Simulation summary

r²SCAN predicts that ZrNiSb [Pnma, orthorhombic] has an atomic volume of 17.8 Å³/atom. PBE predicts that K4As2O7 [Cm] has an atomic volume of 21.3 Å³/atom. PBE predicts that Ba2FeH6 [Fm-3m] has an atomic volume of 13.6 Å³/atom. r²SCAN gives CaMgZnBi₂ [P3m1, trigonal] an atomic volume of 28.6 Å³/atom. PBE gives Cs2AgAuCl6 [I4/mmm] an atomic volume of 32.1 Å³/atom. In the lab, it shows a volume of 29.98 Å³/atom (diffraction). PBE predicts that W₆Co₇ mu phase has an atomic volume of 12.8 Å³/atom. r²SCAN predicts that Fe₃PtB [Pm3̄m, cubic] has an atomic volume of 11.9 Å³/atom. PBE predicts that VF₃ [R3̄c, rhombohedral] has an atomic volume of 13.6 Å³/atom. As measured, it has a volume of 12.95 Å³/atom (diffraction). B3LYP gives FeO [C2/c] an atomic volume of 10.6 Å³/atom. Experimentally, FeO (R-3m) has a volume of 10.05 Å³/atom (10 K, diffraction). r²SCAN predicts that Ta₃Ru₂Rh [Pmma, orthorhombic] has an atomic volume of 15.8 Å³/atom. r²SCAN predicts that CoTi₂S₄ [C2/m, monoclinic] has an atomic volume of 16.3 Å³/atom. r²SCAN predicts that Cu₂ZnWO₅ [P4/n, tetragonal] has an atomic volume of 12.5 Å³/atom. r²SCAN predicts that LaCm3O6 [C2/m] has an atomic volume of 15.4 Å³/atom. r2SCAN+U predicts that MoO₂ [Pnma, orthorhombic] has an atomic volume of 13.0 Å³/atom. In the lab, MoO2 (P21/c) shows a volume of 10.83 Å³/atom (diffraction). PBE predicts that Fe₂O₂(CO₃) [Cc, monoclinic] has an atomic volume of 11.6 Å³/atom. r2SCAN+rVV10 predicts that KC₈Br [Cmmm, orthorhombic] has an atomic volume of 14.4 Å³/atom. r²SCAN predicts that RbNpF₆ [Fm3̄m, cubic] has an atomic volume of 28.9 Å³/atom. r2SCAN+rVV10 predicts that Na₂CuAuBr₆ [P1, triclinic] has an atomic volume of 27.3 Å³/atom. r²SCAN gives Mg₃Sb₂ [P3̄m1, trigonal] an atomic volume of 26.2 Å³/atom. As measured, it has a volume of 26.18 Å³/atom (diffraction). r²SCAN predicts that BaUO4 [P21/c] has an atomic volume of 16.6 Å³/atom. r2SCAN+D4 gives LaO(NO₃) [Pmmn, orthorhombic] an atomic volume of 12.8 Å³/atom. r²SCAN predicts that CuNi(OH)₂F₂ [Fdd2, orthorhombic] has an atomic volume of 8.7 Å³/atom. r²SCAN predicts that ScPtBe [P63/mmc] (no spin) has an atomic volume of 15.5 Å³/atom. PBE gives PbI₂ [P1, triclinic] an atomic volume of 49.4 Å³/atom. In experiments on PbI2 (R-3m), the volume is 41.84 Å³/atom (diffraction). PBEsol gives Cs3Pd6Se8 [Amm2] an atomic volume of 29.6 Å³/atom. r²SCAN predicts that RbLaF₄ [I4₁/amd, tetragonal] has an atomic volume of 18.1 Å³/atom. When RbLaF4 (Pnma) is measured, the volume is 16.84 Å³/atom (295 K, diffraction). HSE06 gives BaB₂O₃F₂ [P321, trigonal] an atomic volume of 10.9 Å³/atom. r²SCAN predicts that LiSr₂Ir₃ [R3̄m, rhombohedral] has an atomic volume of 19.4 Å³/atom. r²SCAN predicts that MnTlAs [P4/mmm, tetragonal] has an atomic volume of 23.7 Å³/atom. r2SCAN+U+rVV10 gives Rb₂V₂HCl₅ [Amm2, orthorhombic] an atomic volume of 24.6 Å³/atom. r²SCAN predicts that Li₇Ca₂CuN₄ [Imm2, orthorhombic] has an atomic volume of 12.7 Å³/atom. r²SCAN predicts that KMnF₅ [P4/mmm, tetragonal] has an atomic volume of 15.5 Å³/atom.